DFT results

MACE-MPA-0 (machine-learned potential) run on intermetallic V3NbMn4 (Pmmm, orthorhombic) finished: cell volume per atom = 12.6 Å3/atom
DFT-LDA run on intermetallic Fe2PtPdNi4 (P4/mmm, tetragonal) finished: cell volume per atom = 11.5 Å3/atom
HSE run on strontium calcium telluride SrCaTe4 (P4/nbm, tetragonal), uniaxial strain ∥ [110]: +0.8% finished: cell volume per atom = 33.3 Å3/atom
PET-OMAD-S (machine-learned potential) run on Au6ZnGa (P-6m2) finished: cell volume per atom = 16.4 Å3/atom
GGA-PBEsol run on Zr4TiMg5 (P4/mmm), +2% biaxial strain in the (001) plane finished: cell volume per atom = 20.8 Å3/atom
r²SCAN run on intermetallic EuMg2Ag4 (I4/mmm, tetragonal) finished: cell volume per atom = 20.7 Å3/atom
rVV10 run on C2H6Zn (P21/c, monoclinic) finished: cell volume per atom = 9.6 Å3/atom; vs lab value: volume = 10.61 Å³/atom (150 K, diffraction)
HSE run on calcium tin oxide Ca2SnO4 (Pbam, orthorhombic), +3% isotropic strain within the (010) plane finished: cell volume per atom = 13.5 Å3/atom; vs lab value: unstrained Ca2SnO4 (Pbam): volume = 13.02 Å³/atom (diffraction)
r²SCAN run on InSeO3H (P-1) finished: cell volume per atom = 13.4 Å3/atom
MACE-MPA-0 (machine-learned potential) run on rubidium ytterbium oxide RbYbO2 (R-3m, rhombohedral) finished: cell volume per atom = 17.5 Å3/atom; vs lab value: volume = 16.15 Å³/atom (diffraction)
r²SCAN run on Co4MgIn3 (P4/mmm) finished: cell volume per atom = 14.4 Å3/atom
HSE run on cesium gold hydride Cs2AuH5 (I4mm, tetragonal), -2% isotropic strain within the (001) plane finished: cell volume per atom = 23.1 Å3/atom
GGA-PBEsol run on Mn2IrCo2PdGa2 (Fmm2, orthorhombic) finished: cell volume per atom = 12.7 Å3/atom
HSEsol run on hexagonal WC, uniaxial strain ∥ [1-100]: +1.2% finished: cell volume per atom = 10.2 Å3/atom; vs lab value: unstrained WC (P-6m2): volume = 10.38 Å³/atom (diffraction)
r²SCAN run on titanium selenide TiSe (Pnma, orthorhombic), uniaxial strain ∥ [001]: +1.6% finished: cell volume per atom = 17.7 Å3/atom; vs lab value: unstrained TiSe (Pnma): volume = 17.56 Å³/atom (diffraction)
DFT-LDA run on S (C2221) finished: cell volume per atom = 21.8 Å3/atom; vs lab value: S (Fddd): volume = 25.52 Å³/atom (diffraction)
r²SCAN run on barium strontium copper oxide BaSrCu3O5 (C2/m, monoclinic), C2/m ordering, 100% unlike pairs finished: cell volume per atom = 14.1 Å3/atom
DFT-LDA run on intermetallic V4AlSn (I422, tetragonal) finished: cell volume per atom = 14.9 Å3/atom
DFT-LDA run on SiH8 (I-4m2, tetragonal), 1 GPa finished: cell volume per atom = 7.5 Å3/atom
r²SCAN run on intermetallic AlTi4Mo5 (P4/mmm, tetragonal) finished: cell volume per atom = 15.7 Å3/atom
PET-OMat-S+D3(BJ) (machine-learned potential) run on C20Br14N4 (P-1, triclinic), 3 GPa finished: cell volume per atom = 16.3 Å3/atom
HSE06+D3 run on Kr (P63/mmc, hexagonal), 0.5 GPa finished: cell volume per atom = 46.7 Å3/atom
r²SCAN run on intermetallic MnCo2Al (P4/mmm, tetragonal) finished: cell volume per atom = 11.4 Å3/atom
r²SCAN run on ThTeF2 (Pmmn) finished: cell volume per atom = 19.5 Å3/atom